Calculated properties

* zinc-blende CdTe, +0.5% uniaxial strain along [001]: PBE (remark: without LO-TO splitting) top optical phonon 145 cm-1; vs lab value: unstrained CdTe (F-43m): highest zone-centre phonon = 141 cm⁻¹ (Raman scattering)
* Ga2NP (P3m1), +1.2% uniaxial strain along [0001]: r2SCAN (remark: without LO-TO splitting) top optical phonon 565 cm-1
* beta-cristobalite SiO2 (I-42d): PBE (remark: without LO-TO splitting) top optical phonon 1102 cm-1; vs lab value: SiO2 (rutile (stishovite), P42/mnm): highest zone-centre phonon = 967 cm⁻¹ (Raman scattering)
* zinc-blende SiGe: PBEsol (remark: without LO-TO splitting) top optical phonon 409 cm-1; vs lab value: Si0.5Ge0.5 (diamond-type random alloy, Fd-3m): highest zone-centre phonon = 490 cm⁻¹ (film, 300 K, Raman scattering)
* AuSb2 (Pa-3): vdW-DF2 (remark: without LO-TO splitting) top optical phonon 140 cm-1
* GeSi2 (P-3m1), -2.4% uniaxial strain along [1-100]: Tersoff (force field) (remark: without LO-TO splitting) top optical phonon 525 cm-1
* AuAg5Cl6 (R3): GFN1-xTB (tight binding) (remark: without LO-TO splitting) top optical phonon 230 cm-1
* R8 Si (R-3), +1% uniaxial strain along [0001], other dimensions held: Stillinger-Weber (force field) (remark: without LO-TO splitting) top optical phonon 534 cm-1; vs lab value: unstrained Si (diamond, Fd-3m): highest zone-centre phonon = 15.56 THz (Raman spectroscopy)
* K2ClBr (R-3m): vdW-DF-cx (remark: without LO-TO splitting) top optical phonon 150 cm-1
* ZrSiS (P4/nmm): MACE-MPA-0+D3(BJ) (machine-learned potential) (remark: without LO-TO splitting) top optical phonon 351 cm-1; vs lab value: highest zone-centre phonon = 347 cm⁻¹ (tetragonal PbFCl-type, single crystal, 300 K, Raman spectroscopy)
* Au4GaAl7 (R3m): MACE-MPA-0 (machine-learned potential) (remark: without LO-TO splitting) top optical phonon 274 cm-1
* FeCo2Pd4 (R-3m): PET-OMat-S (machine-learned potential) (remark: without LO-TO splitting) top optical phonon 239 cm-1
* WAg (Cmmm): PBE (remark: without LO-TO splitting) top optical phonon 165 cm-1
* CsCl-type RuTa: PBEsol (remark: without LO-TO splitting) top optical phonon 145 cm-1
* WMoS4, 2D sheet, +6% uniaxial strain in its plane, at right angles to a shortest lattice vector: PBEsol (remark: without LO-TO splitting) top optical phonon 447 cm-1
* MgFeF4 (Cmmm), -0.75% uniaxial strain along [001]: PBEsol (remark: without LO-TO splitting) top optical phonon 511 cm-1
* Pb2ZrHfO6 (P4mm), on the lattice of Pb2ZrTiO6: PBE (remark: without LO-TO splitting) top optical phonon 714 cm-1
* zinc-blende InAs (F-43m), +2.25% biaxial strain in the (110) plane: PBEsol+D3(BJ)-ATM (remark: without LO-TO splitting) top optical phonon 210 cm-1; vs lab value: unstrained InAs (F-43m): highest zone-centre phonon = 215 cm⁻¹ (polycrystal, far-infrared reflectivity)
* RbOH (Cmcm), +2% biaxial strain in the (001) plane, other dimensions held: PBE (remark: without LO-TO splitting) top optical phonon 3704 cm-1
* Hg2SSe (P-4m2): Stillinger-Weber (force field) (remark: without LO-TO splitting) top optical phonon 338 cm-1
* TiSiC2 (P3m1): PET-OMat-S (machine-learned potential) (remark: without LO-TO splitting) top optical phonon 1208 cm-1
* rock-salt ZrN (Fm-3m), +2.4% biaxial strain in the (001) plane, other dimensions held: WC (remark: without LO-TO splitting) top optical phonon 487 cm-1
* GaAlN2 (R3m): PBE+D3(BJ) (remark: without LO-TO splitting) top optical phonon 712 cm-1
* Zr2Ta3C2N3 (I4mm): MACE-MPA-0 (machine-learned potential) (remark: without LO-TO splitting) top optical phonon 545 cm-1
* CaAu2Si2 (I4/mmm): PBEsol (remark: without LO-TO splitting) top optical phonon 449 cm-1
* Ba3B2As4 (P2_12_12_1): PBEsol (remark: without LO-TO splitting) top optical phonon 1017 cm-1
* Y6ScInN8 (R-3m): SevenNet-0+D3(BJ) (machine-learned potential) (remark: without LO-TO splitting) top optical phonon 566 cm-1
* α-GaN: PBEsol (remark: without LO-TO splitting) top optical phonon 675 cm-1; vs lab value: highest zone-centre phonon = 692 cm⁻¹ (300 K, inelastic x-ray scattering)
* Sc3InAl2N6 (Cm): PBEsol (remark: without LO-TO splitting) top optical phonon 701 cm-1
* matlockite-type BaFBr: PBE (remark: without LO-TO splitting) top optical phonon 250 cm-1
* HfCoB2 (I-4m2): SevenNet-l3i5 (machine-learned potential) (remark: doubtful: it relaxed to a cell whose proportions differ from the given one's by over 8%; without LO-TO splitting) top optical phonon 874 cm-1
* LaIrP (I4_1md), -2.25% biaxial strain in the (110) plane, other dimensions held: r2SCAN (remark: without LO-TO splitting) top optical phonon 368 cm-1